Calculations on the (11-20) surface of MgRuN2 (space group R3m) (8.2 Å film) with PBE (remark: doubtful: the gap is so narrow that the bands may be crossed or inverted) yield a calculated smallest direct gap of 0.249 eV.

Calculations on the (110) surface of zinc-blende CdS (space group F-43m) (6.2 Å film) with PBE+D3 yield a calculated smallest direct gap of 1.808 eV. In experiments on bulk CdS (zincblende, F-43m), the band gap is 2.4 eV (300 K, direct).

Calculations on the (010) surface plane of ordered Mg0.5Zn0.5O (space group Pmc21) (16.8 Å thick film) with HSE06@PBE yield a calculated smallest direct gap of 3.443 eV. In the lab, Mg0.5Zn0.5O (alloy, P63mc) shows a band gap of 4.5 eV (film).

With HSE06@PBE, we obtain for an atomically thin sheet of ZrSeS2 (space group Pm) (1 monolayer) a calculated smallest direct gap of 1.866 eV.

Calculations on a (010)-oriented slab of V2O5 (t ≈ 12 Å, outermost O atoms replaced with S) with HSE06 yield a calculated smallest direct gap of 2.327 eV.

Calculations on the (100) surface plane of TiWO5 (space group Pmn21) (9.5 Å thick film) with HSEsol yield a calculated smallest direct gap of 2.865 eV.

Calculations on the (010) surface plane of HfSnO4 (space group P21/c) (9.6 Å thick film) with PBE yield a calculated smallest direct gap of 2.488 eV.

Calculations on AlBN2 (space group R3m) with revPBE yield a calculated smallest direct gap of 4.045 eV.

With PW91, we obtain for the (110) surface plane of galena (PbS) (10.6 Å thick film) (remark: doubtful: the gap is so narrow that the bands may be crossed or inverted) a calculated smallest direct gap of 0.094 eV. Experimentally, bulk PbS (rocksalt, Fm-3m) has a smallest direct gap of 0.41 eV (300 K, direct).

Calculations on GaAlB2N4 (space group P3m1) with PBE0@PBE yield a calculated smallest direct gap of 5.785 eV.

Calculations on the (0001) surface of ilmenite-type ZnTiO3 (space group R-3) (9.2 Å film) with HSEsol yield a calculated smallest direct gap of 4.955 eV. Measurements on bulk ZnTiO3 (R-3) find a band gap of 3.1 eV.

Calculations on an atomically thin sheet of 4H-SnS2 (5 monolayers) with PBE+D3 yield a calculated smallest direct gap of 1.497 eV. In experiments on bulk SnS2 (CdI2 type, P-3m1), the smallest direct gap is 2.88 eV (single crystal, forbidden direct transitions, optical absorption).

Calculations on an atomically thin sheet of Sb2Te3 (space group R-3m) (2 monolayers) with LDA yield a calculated smallest direct gap of 0.376 eV.

Calculations on a sheet of BiSbSeTe2 (space group R3m) (2 layers) with HSE06 yield a calculated smallest direct gap of 0.753 eV.

Calculations on an atomically thin sheet of beta-InSe (3 monolayers) with HSE06@PBE yield a calculated smallest direct gap of 1.400 eV. When bulk InSe (P63/mmc) is measured, the band gap is 1.34 eV (single crystal, 17 K, optical absorption edge).

Calculations on an atomically thin sheet of alpha-TiNBr (2 monolayers) with HSE06 yield a calculated smallest direct gap of 1.611 eV.

With SCAN, we obtain for a (100) film of LaGaO3 (about 8 Å thick) a calculated smallest direct gap of 3.169 eV.

Calculations on MgScAlO4 (space group R3m) with PBE yield a calculated smallest direct gap of 4.429 eV.

Calculations on the (10-10) surface plane of wurtzite CdSe (7.4 Å thick film) with HSE06@PBE yield a calculated smallest direct gap of 2.118 eV. Experimentally, bulk CdSe (hexagonal, P63mc) has a band gap of 1.74 eV.

Calculations on an atomically thin sheet of ordered CdI1.5Cl0.5 (space group R-3m) (2 monolayers) with PBEsol+D3 yield a calculated smallest direct gap of 2.252 eV.

Calculations on an atomically thin sheet of Sb2AsClBr2 (space group Pmn21) (2 monolayers) with MS2 (remark: doubtful: the cells may differ in a second way, such as a distortion that only some of them made, so their differences needn't come from the stated change) yield a calculated smallest direct gap of 1.189 eV.

Calculations on the (10-10) surface plane of AlInO3 (space group P63/mmc) (8.5 Å thick film) with r2SCAN yield a calculated smallest direct gap of 2.117 eV.

With HSE03, we obtain for wolframite-type ScTaO4 a calculated smallest direct gap of 5.544 eV.

Calculations on a (110)-oriented slab of GaN (with a thickness of about 11 Å) with PBE0@PBE yield a calculated smallest direct gap of 3.514 eV.